DFT results

compound & symmetry & system & method & remark & result & experimental value \\
\hline
Ge2SbAlS5 & P3m1, no. 156 & 2D form, layer count 2 & rev-vdW-DF2 & - & cleaving energy 0.43 J/m2 & - \\
(111)-oriented cubic strontium chloride surface & - & 12.0 Å slab & r2SCAN+rVV10+SOC & - & calculated lowest direct band-gap energy E_dir 6.136 eV & bulk SrCl2 (Fm-3m): band gap = 7.5 eV (Cl K and L2) \\
Al5PAs3Sb & R3m & (11-20) surface, 8.1 Å film & DFT-LDA & - & electron affinity 4.51 eV & - \\
(010)-oriented C54 titanium disilicide surface & - & 4.1 Å slab & DFT-LDA & - & E_vac − EF 4.62 eV & TiSi2 (Fddd): work function = 4.1 eV \\
SrSi2 & P4132 & (001) surface, 4.9 Å film & revPBE & - & calculated bandgap 0.00 eV & bulk SrSi2 (SrSi2 type, P4332): band gap = 0.04 eV (thermal gap from carrier density at 180-300 K, Hall carrier density) \\
(111)-oriented L12 Zn3Ti surface & Pm-3m, no. 221 & 4.5 Å slab & WC & doubtful & average DOS within approximately ±0.2 eV of the Fermi level 0.660 states/eV per atom & - \\
(100)-oriented CsCNS surface & Pnma, no. 62 & 12.3 Å slab & PET-OMAD-S+D3(BJ) (machine-learned potential) & - & E_surf 0.25 J/m2 & - \\
(100)-oriented Al2CuAg surface & Imm2, no. 44 & 5.8 Å slab & GGA-PBE & - & average DOS within approximately ±0.2 eV of the Fermi level 0.305 states/eV per atom & - \\
HfZrO4 & P21/m & (010) surface, 3.6 Å film & GGA-PBEsol & - & ionization energy 6.28 eV & - \\
YCoGa5 & P4/mmm & Ni substituting for Co, 1 in 4 & r2SCAN+rVV10 & - & average DOS within approximately ±0.4 eV of the Fermi level 0.297 states/eV per atom & - \\
(11-20)-oriented ordered In0.5Ga0.5Sb surface & P3m1, no. 156 & 4.5 Å slab & r²SCAN & - & electron affinity 3.74 eV & - \\
SbScSe2Te & R3m, no. 160 & 2D form, 1 ML & PBE+D3(BJ) & doubtful & electron affinity 4.00 eV & - \\